Simulation summary

Within PBE0-1/3, AlBP₂ (No. 156) (under uniaxial strain of +1.5% in the [11̄00] direction) is found to have a computed minimum direct energy gap of 3.161 eV.
When unstrained ZnO (wurtzite, P63mc) is measured, the band gap is 3.37 eV. Within hybrid DFT (HSE06), ZnO (No. 156) (+2.4% biaxial (0001) strain at constant perpendicular cell length) is found to have a computed band-gap energy of 2.31 eV.
GaGeSb₂ (No. 166) was studied in hybrid DFT (HSE06), where its N(E) within ~0.2 eV of EF equals 0.438 states/eV per atom, its Fermi velocity averaged over the Fermi surface equals 11.80 10⁵ m/s, its Voigt–Reuss–Hill shear modulus equals 30.49 GPa, its modulus of elasticity (Hill average) equals 79.30 GPa, its elastic modulus C11 equals 108.0 GPa and its elastic modulus C12 equals 41.78 GPa.
CuS₂Cl (No. 20) was studied in DD-r2SCANH, where its computed band-gap energy equals 1.64 eV.
Hf₂GaC (No. 194) was studied in MACE-MPA-0 (machine-learned potential), where its frequency of the lowest Γ-point optical mode (negative values denote imaginary frequencies) equals 50.59 cm^-1.
Y₂Zn₄AlGa₃ (No. 21) was studied in DFT (r2SCAN), where its frequency of the lowest Γ-point optical mode (negative values denote imaginary frequencies) equals 62.22 cm^-1.
Within r2SCAN+D3(BJ)-ATM+SOC, Ru₂Ga₃ (No. 139) (uniaxial ε_[100] = +1.5%, ε⊥ = 0) is found to have a N(E) within ~0.2 eV of EF of 0.345 states/eV per atom, a strain-induced change in total energy of 3.036 meV per atom and a uniaxial tensile stress (negative in compression) of 4.598 GPa.
wurtzite MgSe (No. 186) (under uniaxial strain of +2.25% in the [11̄00] direction) was studied in DFT-PBEsol, where its volume equals 26.3 Å^3/atom.
Within DFT (r2SCAN), AuSnSb (No. 156) (1.5 GPa) is found to have a volume of 24.3 Å^3/atom.
α-ThSi2-type LaSi2 (I41/amd) was studied in PBEsol+U, where its N(E) within ~0.2 eV of EF equals 0.510 states/eV per atom.
Ti₃PtCo₂ (No. 123) was studied in MVS, where its magnetization M equals 0.30 Bohr magnetons per atom.
Within HSE06+BSE, Na₂Li₂HfO₄ (No. 12) is found to have a lowest direct exciton binding energy of 0.627 eV, an EX (lowest bright state) of 4.294 eV and a refractive index at 589 nm including excitonic effects of 1.885.
Ta₂NbMo₃C₃ (No. 156) was studied in DFT-PBEsol, where its bulk elastic modulus equals 272 GPa.
Within DFT (LDA), VAu₇ (No. 225) is found to have a N(E) within ~0.2 eV of EF of 0.730 states/eV per atom, a spin polarization near the Fermi level of 44.08 % and a largest single-site spin moment (m_max) of 2.410 Bohr magnetons.
In the lab, BeO (P63mc) shows a volume of 6.90 Å³/atom (diffraction). zinc blende BeO was studied in mBEEF, where its volume equals 6.9 Å^3/atom.
AuGa2AlAs4 (I-42m) was studied in r2SCAN+SOC, where its E_form equals -0.25 eV atom⁻¹.
Within SCAN, InGa₃As₂Sb₂ (No. 38) (remark: doubtful: it includes the strain energy of another functional's geometry) is found to have an E_form of -0.21 eV atom⁻¹.
AlAsSnSe (P3m1) was studied in rVV10, where its E_form equals -0.35 eV atom⁻¹.
YCuAl (No. 189) was studied in DFT (r2SCAN), where its E_form equals -0.50 eV atom⁻¹.
MgYIr₄ (No. 216) was studied in DFT-PBEsol, where its volume equals 16.9 Å^3/atom.
TaV₂ (No. 139) was studied in DFT (LDA), where its N(E) within ~0.2 eV of EF equals 1.356 states/eV per atom and its Fermi velocity averaged over the Fermi surface equals 3.755 10⁵ m/s.
CrB-type YSi (No. 63) was studied in HSE12, where its volume equals 21.5 Å^3/atom.
RuAu₃ (No. 65) (in the RuRh₃ lattice) was studied in hybrid DFT (HSE06), where its frequency of the lowest Γ-point optical mode (negative values denote imaginary frequencies) equals 96.71 cm^-1.
Within DFT (LDA), SnMoS2Se2 (P-6m2) is found to have a frequency of the lowest Γ-point optical mode (negative values denote imaginary frequencies) of 25.79 cm^-1.